Computed values

According to r2SCAN meta-GGA, Zr2Nb2Pt [I4/mmm] has a ΔHf of -0.48 eV/atom.
According to r2SCAN meta-GGA, ScCrO₃ [R3̄] has a modulus of elasticity in shear of 94 GPa and an E of 244 GPa.
According to r²SCAN+rVV10, the (111) surface of L12 ScPt3 [Pm-3m] has an electron work function of 4.94 eV.
At the an estimate of Ce³⁺'s light (PBEsol ΔSCF and a learned potential's force constants, scaled to measurement) level, YSeCl [Pmmn] shows an estimated photon energy of 5d → 4f emission from trivalent cerium of 2.91 eV.
At the r²SCAN+rVV10 level, Cd3Ga2Te6 [C2] shows an atomic volume of 32.9 Å³/atom.
According to r²SCAN+rVV10, the (001) surface of K₂GeAs₂ [Ibam] (remark: from the mean of two faces 0.7 eV apart) has a semilocal IP of 3.92 eV and an electron affinity (semilocal DFT) of 2.81 eV.
At the r²SCAN+rVV10 level, CuMg2AlSe4 [Pmn21] shows a bulk modulus B0 of 60 GPa.
At the r²SCAN+rVV10 level, the (103) surface of HfGeSe₃ [Pnma] shows a surface energy per unit area of 0.21 J/m².
At the r2SCAN meta-GGA level, Pr₂CoGa₄Si₂ [I4/mmm] shows a modulus of elasticity in shear of 59 GPa and an E of 144 GPa.
At the r2SCAN meta-GGA level, the (101) surface of La₂MoN₃ [Immm] shows an electron work function of 2.07 eV.
According to HSE06 hybrid DFT, WTe₇S₈O₃₂ [P1] has a computed bandgap of 2.95 eV.
According to r2SCAN meta-GGA, the (113) surface of ScPd2In4 [P4/mmm] has a surface energy per unit area of 1.04 J/m².